At the r2SCAN level, BaPtP in P213 shows a volume of 23.6 Å3/atom.
At the r2SCAN+U level, Sr4MnRuO8 in Cmmm shows a volume of 13.7 Å3/atom.
At the r2SCAN level, Li2PdF6 in P42/mnm shows a volume of 10.7 Å3/atom. Experiment gives Li2PdF6 (P21/c) a volume of 10.73 Å³/atom (diffraction).
According to r2SCAN, Ca3N2 in C2/m has a volume of 17.1 Å3/atom.
According to r2SCAN+U, GeVF4 in Pmn21 has a volume of 13.8 Å3/atom.
At the r2SCAN level, CdAl4As4Se in R3m shows a volume of 23.9 Å3/atom.
According to r2SCAN+rVV10, RbYbS2 in R-3m has a volume of 26.3 Å3/atom. Measurements on it find a volume of 26.11 Å³/atom (293 K, diffraction).
At the r2SCAN level, SrIr2O6 in P-31m shows a volume of 14.1 Å3/atom.
According to r2SCAN, Cs2Al2O(PO4)2 in P-1 has a volume of 16.7 Å3/atom.
At the r2SCAN+U level, Sr2VO4 in Pna21 shows a volume of 14.7 Å3/atom. In the lab, Sr2VO4 (I4/mmm) shows a volume of 13.22 Å³/atom (diffraction).
At the r2SCAN level, AgNbO3 in Pm-3m shows a volume of 12.4 Å3/atom. In experiments on AgNbO3 (Pbcm), the volume is 12.15 Å³/atom (292 K, diffraction).
According to r2SCAN+rVV10, GaCr3VTe8 in R3m has a volume of 26.7 Å3/atom.
At the r2SCAN+rVV10 level, Ge2(BF4)F3 in Pnma shows a volume of 13.4 Å3/atom.
According to r2SCAN+rVV10, GdOBr in P4/nmm has a volume of 20.3 Å3/atom.
At the r2SCAN level, GeF3 in Fm-3m shows a volume of 16.3 Å3/atom.
At the r2SCAN+U level, V5O9 in P1 shows a volume of 10.1 Å3/atom. In the lab, V5O9 (P-1) shows a volume of 10.00 Å³/atom (diffraction).
At the r2SCAN+U level, SrLaCrO4 in I4mm shows a volume of 13.3 Å3/atom.
At the r2SCAN+U level, SrMo2O2(P2O7)2 in P21/c shows a volume of 12.8 Å3/atom.
According to r2SCAN, CaPtSbO6 in P-31c has a volume of 13.1 Å3/atom.
At the r2SCAN level, Sc4Ge2O in I4/mmm shows a volume of 18.1 Å3/atom.
According to r2SCAN+rVV10, molybdomenite (PbSeO3) has a volume of 15.5 Å3/atom. As measured, it has a volume of 16.00 Å³/atom (diffraction).
At the r2SCAN level, Ba2CdUO6 in Fm-3m shows a volume of 16.2 Å3/atom.
According to r2SCAN, ullmannite-type NiSbSe has a volume of 18.9 Å3/atom. Experiment gives it a volume of 18.79 Å³/atom (diffraction).
According to r2SCAN, monoclinic LiErO2 has a volume of 12.5 Å3/atom. As measured, it has a volume of 12.66 Å³/atom (diffraction).